Calculated properties

- CS2 (P42/mnm, no. 136), +2.25% equibiaxial strain in (001): PET-OMAD-S+D3(BJ) (machine-learned potential) (remark: doubtful: it relaxed to a cell whose proportions differ from the given one's by over 8%) atomic volume 24 Å³/atom
- Zn2BeTe2Se (Cm, no. 8): DFT-r2SCAN θD from elastic constants 271.0 K
- Al3Cu4 (I4/mmm): DFT-r2SCAN atomic volume 13 Å³/atom
- Al3Co2 (P-3m1, no. 164): DFT-PBEsol mean density of states in a window of roughly ±0.2 eV centred on EF 0.786 states/eV per atom
- Ti3Si2O (C2/m, no. 12): TM (remark: doubtful: it includes the strain energy of another functional's geometry) ΔEf -1.1 eV per atom
- AgInSe2 (Fdd2): DFT-PBEsol calculated energy band gap 0.0 eV [lab value: AgInSe2 (chalcopyrite, I-42d): band gap = 1.24 eV (direct)]
- Cu2CeCd (P63/mmc, no. 194): MACE-MPA-0 (machine-learned potential) lowest q = 0 optical phonon frequency ν_opt (minus sign if imaginary) 60.35 cm^-1
- ZnCu2Pb2O2S2 (I4/mmm, no. 139): DFT-r2SCAN atomic volume 16 Å³/atom
- PbGeSi4N8 (I-4, no. 82), +4.5% [100]/[001] shear strain: DFT-HSE06 calculated Eg (direct) 3.467 eV, E_strain 10.96 meV per atom, τ_shear 7.164 GPa
- CdCo3Ca2 (R-3m, no. 166), two-up, one-down spin sequence: DFT-r2SCAN magnetization M 0.1 Bohr magnetons per atom
- SO3 (P21/c, no. 14), +3% equibiaxial strain in (001): HSE06+D3(BJ) photon energy at which the absorption coefficient reaches 10 μm⁻¹ 8.276 eV, power reflection coefficient at 589 nm 5.539 %, optical constant n at 589 nm 1.616, k at 589 nm 0.000, optical constant n at 193 nm 1.786, k at 193 nm 0.000
- Cs6OSe2 (P-3m1, no. 164): MACE-MPA-0 (machine-learned potential) ΔEf -1.0 eV per atom
- Co3PdPt2 (P3m1, no. 156): SevenNet-l3i5 (machine-learned potential) isotropic shear modulus μ (Hill approximation) 34.66 GPa, E_VRH 98.15 GPa, elastic tensor component C11 295.1 GPa, elastic tensor component C12 171.4 GPa, elastic tensor component C13 151.3 GPa, elastic tensor component C33 235.6 GPa
- Nb3B4 (Immm, no. 71): r2SCAN-L atomic volume 10 Å³/atom [lab value: volume = 10.97 Å³/atom (diffraction)]
- Ir4Fe5 (I4/mmm, no. 139), +1.2% [110]/[001] shear strain: DFT-HSE06 (remark: not the ground state) magnetization M 1.8 Bohr magnetons per atom
- Sn3In3Au4Sb2 (R3m, no. 160), +1% equibiaxial strain in (0001): DFT-r2SCAN mean density of states in a window of roughly ±0.4 eV centred on EF 0.411 states/eV per atom, E_strain 0.638 meV per atom, average in-plane stress (tensile positive) 0.302 GPa